Simulation summary

WTlOI2Br2 (space group C2/m)
functional: r²SCAN+rVV10
atomic volume: 28.5 Å³ per atom

Fe4YMg (space group No. 216)
functional: rVV10
atomic volume: 15.1 Å³ per atom

TiSiC2 (space group No. 160), ε_[0001] = +1%, uniaxial
functional: r2SCAN meta-GGA
atomic volume: 11.8 Å³ per atom

NaSbTe2 (space group No. 160)
functional: HSE06 hybrid DFT
atomic volume: 32.0 Å³ per atom

HgS (space group No. 59)
functional: PET-OMat-S (machine-learned potential)
atomic volume: 29.7 Å³ per atom
lab value: HgS (F-43m): volume 25.05 Å³/atom (diffraction)

chalcopyrite MgSiAs2 (space group No. 122), biaxial ε_∥ = -3%, (110) plane
functional: r2SCAN meta-GGA
atomic volume: 22.6 Å³ per atom

ZnCdSeTe (space group No. 25)
functional: PBEsol+D3(BJ)
atomic volume: 26.9 Å³ per atom

SnGeSeTe (space group No. 11)
functional: optB88-vdW
atomic volume: 29.1 Å³ per atom

zircon-type VScO4 (space group No. 141)
functional: vdW-DF-cx
atomic volume: 11.7 Å³ per atom
lab value: volume 11.79 Å³/atom (296 K, diffraction)

RbSiH2 (space group No. 5), biaxial ε_∥ = +2%, (100) plane
functional: r²SCAN+D3(BJ)-ATM
atomic volume: 24.0 Å³ per atom

Rh7Ti (space group No. 225), biaxial ε_∥ = +1%, (001) plane
functional: GFN1-xTB (tight binding)
atomic volume: 14.3 Å³ per atom

CuPd2Zn (space group No. 225), biaxial ε_∥ = +0.8%, (110) plane
functional: HSE06 hybrid DFT
atomic volume: 13.9 Å³ per atom

MgZnGa (space group F-43m)
functional: AM05
atomic volume: 18.7 Å³ per atom

IrSbP (space group No. 14), biaxial ε_∥ = +1.5%, (001) plane
functional: r2SCAN meta-GGA
atomic volume: 19.1 Å³ per atom

Sn2Si3 (space group No. 44), pressure: 3 GPa
functional: PET-OMAD-S (machine-learned potential)
atomic volume: 24.2 Å³ per atom

CdAgNaSiS2Se2 (space group No. 1)
functional: PET-MAD-S 1.6 (machine-learned potential)
atomic volume: 24.6 Å³ per atom